DFT (PBEsol) run on HgCdSSe (P3m1) (remark: without LO-TO splitting) finished: top zone-centre optical mode = 256 cm⁻¹
DFT (r2SCAN) run on Al2RhIr (P3m1) (remark: without LO-TO splitting) finished: top zone-centre optical mode = 389 cm⁻¹
DFT (PBEsol) run on rock-salt HfC (Fm-3m), at 8 GPa (remark: without LO-TO splitting) finished: top zone-centre optical mode = 478 cm⁻¹
PET-OMAD-S (machine-learned potential) run on RuWHfC (P-6m2) (remark: without LO-TO splitting) finished: top zone-centre optical mode = 649 cm⁻¹
DFT (PBEsol) run on delafossite CuInO2 (R-3m), at 6 GPa (remark: without LO-TO splitting) finished: top zone-centre optical mode = 697 cm⁻¹; vs lab value: CuInO2 (3-layer polytype, R-3m) at ambient pressure: highest zone-centre phonon = 678 cm⁻¹ (powder, Raman)
DFT (PBE) run on AlB2N2P (I-4m2) (remark: without LO-TO splitting) finished: top zone-centre optical mode = 925 cm⁻¹
DFT-LDA run on ScGa2AlN4 (Cmmm) (remark: without LO-TO splitting) finished: top zone-centre optical mode = 701 cm⁻¹
vdW-DF-C09 run on zinc-blende GaSb (F-43m) (remark: without LO-TO splitting) finished: top zone-centre optical mode = 226 cm⁻¹; vs lab value: highest zone-centre phonon = 226 cm⁻¹ (by Raman scattering, on a bulk sample)
DFT (PBEsol) run on ZnCdS2 (P6_3mc) (remark: without LO-TO splitting) finished: top zone-centre optical mode = 339 cm⁻¹
DFT (PBE) run on ZrHfCAs (P4/mmm) (remark: without LO-TO splitting) finished: top zone-centre optical mode = 372 cm⁻¹
PET-OMAD-S (machine-learned potential) run on akimotoite (MgSiO3) (R-3), at 6 GPa (remark: without LO-TO splitting) finished: top zone-centre optical mode = 803 cm⁻¹; vs lab value: MgSiO3 (R-3) at ambient pressure: highest zone-centre phonon = 802 cm⁻¹ (powder, 293 K, Raman spectroscopy)
DFT (r2SCAN) run on Ta3Ru2W (P4/mmm) (remark: without LO-TO splitting) finished: top zone-centre optical mode = 206 cm⁻¹
DFT (PBEsol) run on ScGaN2 (P-4m2) (remark: without LO-TO splitting) finished: top zone-centre optical mode = 686 cm⁻¹
DFT (PBEsol) run on Al2CuIr (P4/mmm) (remark: without LO-TO splitting) finished: top zone-centre optical mode = 398 cm⁻¹
DFT (r2SCAN) run on Lu (P63/mmc) (remark: without LO-TO splitting) finished: top zone-centre optical mode = 128 cm⁻¹
PET-OMAD-S (machine-learned potential) run on Mo3Ta (Cmmm) (remark: without LO-TO splitting) finished: top zone-centre optical mode = 248 cm⁻¹
DFT (PBEsol) run on Mo3Al (P4/mmm) (remark: without LO-TO splitting) finished: top zone-centre optical mode = 347 cm⁻¹
DFT (PBEsol) run on zinc-blende SiGe (F-43m), -2.4% biaxial strain in the (001) plane (remark: without LO-TO splitting) finished: top zone-centre optical mode = 425 cm⁻¹; vs lab value: Si0.5Ge0.5 (diamond-type random alloy, Fd-3m): highest zone-centre phonon = 490 cm⁻¹ (film, 300 K, Raman scattering)
PET-MAD-S 1.6 (machine-learned potential) run on W2GeSi3 (P4mm) (remark: without LO-TO splitting) finished: top zone-centre optical mode = 442 cm⁻¹
DFT (PBEsol) run on GaSc2N3 (P-3m1) (remark: without LO-TO splitting) finished: top zone-centre optical mode = 647 cm⁻¹
MACE-MPA-0 (machine-learned potential) run on Al2PtRh (P4/mmm) (remark: without LO-TO splitting) finished: top zone-centre optical mode = 338 cm⁻¹
PET-OMat-S (machine-learned potential) run on Al2MoTi (I4/mmm) (remark: without LO-TO splitting) finished: top zone-centre optical mode = 327 cm⁻¹
PET-OMAD-S (machine-learned potential) run on Al3P2As (P3m1) (remark: without LO-TO splitting) finished: top zone-centre optical mode = 429 cm⁻¹
SevenNet-0 (machine-learned potential) run on δ′-NbN (remark: without LO-TO splitting) finished: top zone-centre optical mode = 499 cm⁻¹
DFT (PBEsol) run on ZnLiPS4 (I-4), at a pressure of 4.5 GPa (remark: without LO-TO splitting) finished: top zone-centre optical mode = 567 cm⁻¹
DFT (PBEsol) run on InI (Cmcm), at 1 GPa (remark: without LO-TO splitting) finished: top zone-centre optical mode = 97 cm⁻¹
DFT (PBE) run on CsCl-type RuSi (Pm-3m), -0.75% uniaxial strain along [110] (remark: without LO-TO splitting) finished: top zone-centre optical mode = 237 cm⁻¹
DFT (r2SCAN) run on AlB2-type YB2, under uniaxial strain of +1% in the [11-20] direction (remark: without LO-TO splitting) finished: top zone-centre optical mode = 630 cm⁻¹
PET-MAD-S 1.6 (machine-learned potential) run on Mg2Sb (Fm-3m) (remark: without LO-TO splitting) finished: top zone-centre optical mode = 200 cm⁻¹
DFT (PBEsol) run on Al2GaP2As (P3m1), +1% (0001) biaxial strain (remark: without LO-TO splitting) finished: top zone-centre optical mode = 429 cm⁻¹
PET-OMAD-S (machine-learned potential) run on AlB2-type ScB2 (remark: without LO-TO splitting) finished: top zone-centre optical mode = 766 cm⁻¹
DFT (PBEsol) run on hcp Zn (P63/mmc) (remark: without LO-TO splitting) finished: top zone-centre optical mode = 170 cm⁻¹; vs lab value: highest zone-centre phonon = 4.57 THz, or 152 cm⁻¹ (hcp, 80 K, Γ3+ mode)